We ran PET-MAD-S 1.6 (machine-learned potential) on Rb3ScF6 in Fm-3m and found that its atomic volume is 19.7 Å^3/atom.
When the magnesium iridium selenide MgIr₂Se₆ in Cmmm is calculated with GGA-PBEsol, the atomic volume is 21.4 Å^3/atom.
When TeO₃ in P4̄2₁c (at 2 GPa) is calculated with rev-vdW-DF2, the atomic volume is 12.1 Å^3/atom. Experiment gives TeO3 (R-3c) at ambient pressure a volume of 11.27 Å³/atom (diffraction).
When intermetallic TiRh₇ in Fm3̄m (+1% biaxial strain in the (110) plane) is calculated with GFN1-xTB (tight binding), the strain energy E_s is 3.604 meV atom⁻¹ and the half-trace of the in-plane stress tensor (compression negative) is 3.551 GPa.
We ran HSE on YInOSe2 in P4/nmm and found that its calculated VBM–CBM gap is 1.67 eV.
We ran MACE-MPA-0 (machine-learned potential) on SbGaO3 in Pm-3m and found that its lowest zone-centre optic mode frequency (negative when imaginary) is -260.6 1/cm.
We ran MN12-SX on intermetallic YRu in Pm3̄m (-1.5% uniaxial strain along [111]) and found that its calculated VBM–CBM gap is 0.00 eV.
We ran HSEsol on HgZn₃S₃Te in P3m1 and found that its calculated VBM–CBM gap is 0.64 eV.